CdHg3ZnS5 (R3m)
functional: hybrid DFT (HSE06)
calculated direct band gap: 0.905 eV

CsK2InCl6 (R3, rhombohedral), (0001)-plane biaxial strain: +1%
functional: PET-MAD-S 1.6+D3(BJ) (machine-learned potential)
volume per atom: 33.5 Å3/atom

TaAgCo4 (F-43m)
functional: DFT (r2SCAN)
remark: doubtful
ΔEf: 0.05 eV/atom

Sr3PbO4 (Amm2), +4.5% biaxial strain in the (100) plane, other dimensions held
functional: DFT (r2SCAN)
lowest zone-center optical phonon frequency (negative if imaginary): -129.4 cm^-1
one-third of the trace of the high-frequency dielectric tensor: 4.571
mean long-wavelength refractive index: 2.138

ZrIn2Al (I4/mmm, tetragonal), cell parameters taken from ZrIn2Ga
functional: hybrid DFT (HSE06)
density of states N(E) averaged over approximately EF ± 0.2 eV: 0.258 states/eV per atom
mean Fermi velocity ⟨vF⟩: 8.235 10⁵ m/s

YSc2AlN4 (R-3m, rhombohedral)
functional: AM05
remark: doubtful: it includes the strain energy of another functional's geometry
ΔEf: -1.82 eV/atom

BC8 silicon, under uniaxial strain of -1.2% in the [111] direction
functional: Stillinger-Weber (force field)
volume per atom: 18.0 Å3/atom
observed: unstrained Si (Ia-3): volume = 18.26 Å³/atom (diffraction)

BaMgAs2 (P-6m2, hexagonal)
functional: hybrid DFT (HSE06)
remark: doubtful: it includes the strain energy of another functional's geometry
ΔEf: -0.84 eV/atom